Simulation summary

r2SCAN linear response, Monte Carlo gives K2CoPdF6 (potassium cobalt palladium fluoride) in P4/mmm, no. 123 an antiferromagnetic ordering temperature T_N from linear-response exchange parameters of 478 K.
r2SCAN+rVV10 predicts that alpha-silver antimony sulfide in C2/c, no. 15 has a ρ of 5.25 g cm⁻³, an energy relative to competing phases of -4 meV/atom and an E_coh per atom of 3.29 eV/atom. Experimentally, it has a density of 5.2 g/cm³ (miargyrite).
HSE06 hybrid DFT gives thallium tetrachlorogallate in I41/a, no. 88 a calculated E_g (direct) of 5.11 eV.
r2SCAN meta-GGA predicts that YFeGe2 (yttrium iron germanide) in Cmcm, no. 63 (remark: the magnetic order is undecided) has a largest atom-resolved magnetic moment of 2.72 Bohr magnetons, a μ_0M_s of 0.42 T, a modulus of the electron spin polarization P(E_F) of 34 % and an E(lowest non-FM order) − E(FM) of 1 meV per magnetic atom.
r2SCAN+U gives cobalt hexafluorosilicate in P312, no. 149 a V/N of 10.5 Å^3/atom.
r2SCAN+U gives Sr3MnO5 (strontium manganese oxide) in P4/mmm, no. 123 a calculated band gap E_g of 1.23 eV.
r2SCAN+rVV10 gives the Na-Ca-Bi compound NaCaBi in P-62m, no. 189 a formation energy per atom of -0.84 eV/atom.
r2SCAN meta-GGA gives V2FeB2H in P4/mbm a magnetization M of 0.00 μ_B/atom.
r2SCAN+rVV10 gives Rb2PdH6 in Fm-3m a ρ of 3.14 g cm⁻³, an energy relative to competing phases of -24 meV/atom and an E_coh per atom of 2.52 eV/atom.
r2SCAN+rVV10 predicts that CdCl2-type nickel chloride has a shear modulus μ of 18 GPa and a tensile modulus of 46 GPa.
HSE06 hybrid DFT gives Mg3Cl5F in P31m, no. 157 a calculated band gap E_g of 6.86 eV.
GGA-PBE predicts that WC-type MoN in P-6m2 has a V/N of 10.2 Å^3/atom. When MoN (P63mc) is measured, the volume is 10.01 Å³/atom (diffraction).
GGA-PBE predicts that K3O3N in I4cm, no. 108 has a formation energy per atom of -0.99 eV/atom.
r2SCAN meta-GGA gives the Pd-Cu-Zn-Tl compound Pd6CuZn2Tl in P4/nmm, no. 129 a ρ of 11.63 g cm⁻³, an energy relative to competing phases of 2 meV/atom, an E_coh per atom of 3.74 eV/atom and a DOS at E_F of 0.25 per eV per atom.
r2SCAN meta-GGA predicts that Sr2La2Fe4O11 in Amm2 has a formation energy per atom of -2.57 eV/atom.
HSE06 hybrid DFT gives RaMg2FeH8 (radium magnesium iron hydride) in P-3m1, no. 164 a calculated E_g (direct) of 3.56 eV.